DFT results

With r2SCAN+D4, we obtain for antifluorite diberyllium boride (Fm-3m) a lattice constant a of 4.557 Å. In experiments on Be2B (Fm-3m), a = 4.661 Å (fluorite type).
Calculations on Au3Ho (Pmmn) with optB88-vdW yield a lattice constant a of 5.028 Å, a lattice constant b of 6.184 Å and a lattice constant c of 5.122 Å. As measured, it has a = 4.966, b = 6.06, c = 5.086 Å (diffraction, on the paper's own axes).
With RPBE, we obtain for half-Heusler BiGdPd an elastic constant C33 of 109 GPa, an elastic constant C44 of 32.9 GPa and an elastic constant C66 of 32.9 GPa.
Calculations on CsCl-type caesium iodide with PET-OMat (a learned potential that was trained on PBE), at its own relaxed structure and not DFT's yield a volume of 51 Å³ per atom. In the lab, CsI (Pm-3m) shows a volume of 47.62 Å³/atom (diffraction).
Calculations on Al2H2O6Si (Pnma) with revPBE yield a lattice constant a of 9.097 Å, a lattice constant b of 8.713 Å and a lattice constant c of 4.757 Å.
With r2SCAN+D3, we obtain for alpha-iron(II) orthosilicate (remark: D3 may have made this false) a volume of 11 Å³ per atom. As measured, it has a volume of 10.78 Å³/atom (296 K, diffraction).
With OFR2, we obtain for Mo3Sb7 (Im-3m) a magnetic moment of 0.0 μB per atom.
Calculations on Ti3SiC2 (titanium carbosilicide) (P63/mmc) with vdW-DF2 yield a lattice constant a of 3.138 Å and a lattice constant c of 17.906 Å. Experiment gives it a = 3.067, c = 17.672 Å (312 MAX phase, hexagonal, 300 K, powder XRD).
With BLYP, we obtain for rock-salt LiCl (Fm-3m) a bulk modulus of 29 GPa. When it is measured, the bulk modulus is 29.65 GPa (rock salt, 295 K, isothermal, ultrasonic pulse).
Calculations on sillenite-type Bi12GeO20 with HSE06 yield a bulk modulus of 57 GPa. Measurements on Bi12GeO20 (I23) find a bulk modulus of 63 GPa (powder, synchrotron X-ray diffraction under pressure).
Calculations on A15 V3Ga (Pm-3n) with rVV10 yield a spin moment of V of 0.00 μB.
With vdW-DF3-opt2, we obtain for SrFe2As2 (strontium iron arsenide) (I4/mmm) (remark: the same as without the splitting, since it is a metal in vdW-DF3-opt2) a highest phonon at Γ with LO-TO splitting of 295 cm⁻¹.